Calculated properties

Formula	Symmetry	Method	Remark	Result	expt.
Ag2AcScSe4	P2/m, no. 10	r2SCAN meta-GGA	-	formation energy from the elements -1.3 eV atom⁻¹	-
Ta2TiC3	P4/nmm, no. 129	HSE06 hybrid DFT	-	formation energy from the elements -0.9 eV atom⁻¹	-
ordered Mg0.5Zn0.5Ga2O4	R3m, no. 160	r2SCAN+D3(BJ)-ATM	-	theoretical bandgap 2.9 eV	Mg0.5Zn0.5Ga2O4 (alloy, Fd-3m): band gap 4.75 eV (optical absorption)
TlFeB2O6	R-3, no. 148	DSH	not the ground state	theoretical bandgap 4.3 eV	-